Calculated properties

Formula, Symmetry, System, experimental value, Method, Volume [Å³ per atom]
cubic Pb₂CrWO₆, No. 225, [110] axis strained uniaxially by -0.8%, -, DFT (PBEsol), 12
alpha-cristobalite silicon dioxide, No. 92, -, "volume 14.11 Å³/atom (10 K, diffraction)", non-SCC DFTB (tight binding), 14
PdAg2Cu3Sn6, P3m1, +2% uniaxial strain along [0001], -, PET-OMAD-S (machine-learned potential), 20
rhombohedral BiZnPTe, No. 166, under biaxial strain of +1% in the (0001) plane, -, r2SCAN+D3(BJ), 26